Simulation summary

We ran HSE06 on Mg3Rh2Cu (P4/mmm) (remark: without LO-TO splitting) and found that its top optical phonon is 338 cm-1.
When the Ca-Pd-Ag compound CaPdAg4 (F-43m) (-0.5% biaxial strain in the (111) plane) is calculated with SevenNet-l3i5 (machine-learned potential) (remark: without LO-TO splitting), the top optical phonon is 239 cm-1.
When γ-H2CdO2 (+3% biaxial strain in the (001) plane) is calculated with r²SCAN (remark: without LO-TO splitting), the top optical phonon is 3757 cm-1. Experimentally, unstrained H2CdO2 (P-3m1) has a highest zone-centre phonon of 3607 cm⁻¹ (powder, infrared absorption).
When VReSb4 (vanadium rhenium antimonide) (Cm) is calculated with GGA-PBEsol (remark: without LO-TO splitting), the top optical phonon is 273 cm-1.
When SnIn4Se7 (P-3m1) is calculated with r2SCAN+rVV10 (remark: without LO-TO splitting), the top optical phonon is 203 cm-1.
When Mg2BeCd3Te6 (P3m1) is calculated with r²SCAN (remark: without LO-TO splitting), the top optical phonon is 459 cm-1.
We ran HSE06 on the Ba-La-Zn compound BaLa2Zn2 (Cmmm) (on the lattice of BaCa2Zn2) (remark: without LO-TO splitting) and found that its top optical phonon is 153 cm-1.
We ran r2SCAN+D4 on RbCuS (Cmcm) (remark: without LO-TO splitting) and found that its top optical phonon is 421 cm-1.
When baddeleyite-type TiO2 (P2_1/c) (+3% biaxial strain in the (001) plane, other dimensions held) is calculated with HSE06 (remark: without LO-TO splitting), the top optical phonon is 800 cm-1. In the lab, unstrained TiO2 (rutile, P42/mnm) shows a highest zone-centre phonon of 826 cm⁻¹ (Raman-active B2g mode).
We ran GGA-PBEsol on Sc6Ga2N (Fm-3m) (remark: without LO-TO splitting) and found that its top optical phonon is 525 cm-1.
We ran GGA-PBEsol on the Sr-Ni-Au-Zn compound SrNiAuZn (R3m) (remark: without LO-TO splitting) and found that its top optical phonon is 220 cm-1.
When BaZnBiF (P4/nmm) is calculated with PET-MAD-S 1.6 (machine-learned potential) (remark: without LO-TO splitting), the top optical phonon is 228 cm-1.
When Y3Hg2Ga (P4/mmm) is calculated with r²SCAN (remark: without LO-TO splitting), the top optical phonon is 153 cm-1.
When Al2GaPAs2 (Immm) is calculated with PET-OMat-S (machine-learned potential) (remark: without LO-TO splitting), the top optical phonon is 263 cm-1.
When the Ru-In compound RuIn3 (P4_2/mnm) is calculated with GGA-PBEsol (remark: without LO-TO splitting), the top optical phonon is 249 cm-1.
When AgCuBr6 (silver copper bromide) (P312) is calculated with GGA-PBEsol (remark: without LO-TO splitting), the top optical phonon is 179 cm-1.